Computed values

| crystal | symmetry | case | theory | remark | result | experiment |
|---|---|---|---|---|---|---|
| Rh3Ru4 | P-3m1 | - | r²SCAN | - | shear modulus μ 184 GPa; modulus of elasticity 461 GPa | - |
| VNb3 (331) surface | Fm-3m | - | r²SCAN | - | electron work function 4.06 eV | - |
| CaZrO3 | R-3 | - | HSE | - | cell volume per atom 13.6 A^3/atom | CaZrO3 (Pm-3m): volume = 12.99 Å³/atom (diffraction) |
| Rh2KAs2 | I4/mmm | - | r²SCAN | - | crystallographic density Dx 6.11 g/cm^3; formation energy with respect to competing phases -123 meV per atom; cohesive energy Ec 4.20 eV/atom; N(EF) 0.29 per eV per atom | - |
| MoAs (21-31) surface | P-6m2 | - | r²SCAN | - | γ_surf 1.73 J m-2 | - |
| YRbBr4 | C2/c | - | r²SCAN+rVV10 | - | magnetization M 0.00 Bohr magnetons per atom | - |
| AuNi4Hf | F-43m | - | GGA-PBEsol | - | crystallographic density Dx 13.34 g/cm^3; formation energy with respect to competing phases -108 meV per atom; N(EF) 0.64 per eV per atom | - |
| Ag4SbSe5 | I4/m | - | r²SCAN | - | magnetization M 0.00 Bohr magnetons per atom | - |
| Pt2Ge5 | C2/c | - | r²SCAN | - | lowest E_f (antisite pair) 1.16 eV | - |
| Zr6MnLi2Cl15 (100) surface | I4/mmm | - | the study of adsorption in HSE06 (starting from r²SCAN+rVV10's structures) | - | energy of adsorption of CO from the Heyd–Scuseria–Ernzerhof (HSE06) functional -0.34 eV | - |
| Hg12Cd11CrO24 | C2/m | - | r²SCANh | the magnetic order is undecided | magnetization M 0.06 Bohr magnetons per atom | - |
| WLu6O12 | R-3 | Ti substitutional on Lu (TiLu) | the study of a defect in HSE06 (with r²SCAN's lattice and size correction) | - | donor level below the CBM (HSE06) 0.98 eV; deepest defect transition level measured from the nearer of the VBM and CBM (HSE06) 0.98 eV | - |
| Mo3Ir | Pm-3n | (221) surface | r²SCAN | - | electron work function 4.33 eV | - |
| Ba3AlSb3 | Cmce | (001) surface | the study of adsorption in HSE06 (starting from r²SCAN+rVV10's structures) | - | oxygen adsorption energy calculated with the HSE06 hybrid functional 0.17 eV; sulfur adsorption energy calculated with the HSE06 hybrid functional -0.98 eV; HSE06 adsorption energy of O relative to that of S 1.15 eV | - |
| CrNi2S4 | Imma | - | r²SCAN | - | bulk modulus B 86 GPa | - |
| Mg11Ba (100) surface | I41/amd | - | r²SCAN | - | electron work function 3.18 eV | - |